Simulation summary

Measurements on HfV2O7 (Pa-3) find a volume of 16.77 Å³/atom (diffraction). HfV₂O₇ in No. 59 was studied in r2SCAN+U, where its volume equals 15.0 Å³ per atom.

Within r2SCAN+rVV10, CuCd2AlTe4 in I-42m is found to have a volume of 30.6 Å³ per atom.

Within r2SCAN+rVV10, LiAl₇As₆S₂ in No. 26 is found to have a volume of 22.0 Å³ per atom.

In experiments on CsBa2Nb3O10 (P4/mmm), the volume is 15.40 Å³/atom (diffraction). CsBa₂Nb₃O₁₀ in No. 123 was studied in DFT (r2SCAN), where its volume equals 15.6 Å³ per atom.

Li3CuGa4Si8O24 in P1 was studied in DFT (r2SCAN), where its volume equals 10.2 Å³ per atom.

Within DFT (r2SCAN), Hf₅In₂B₈ in No. 166 is found to have a volume of 12.5 Å³ per atom.

Ag12Cd6Sn4TaMoTe12Se12 in C2 was studied in r2SCAN+rVV10, where its volume equals 29.9 Å³ per atom.

Within DFT (r2SCAN), PdPtGe in I-4m2 is found to have a volume of 16.5 Å³ per atom.

Within r2SCAN+rVV10, Bi₂SF₄ in No. 36 is found to have a volume of 16.4 Å³ per atom.

ScHf₆Pt₇Ge₇ in No. 146 was studied in DFT (r2SCAN), where its volume equals 19.3 Å³ per atom.

Within r2SCANh, Zn₁₅Sn₈RuO₃₂ in No. 12 is found to have a volume of 11.5 Å³ per atom.

LuB₃C₃ in No. 193 was studied in DFT (r2SCAN), where its volume equals 10.9 Å³ per atom.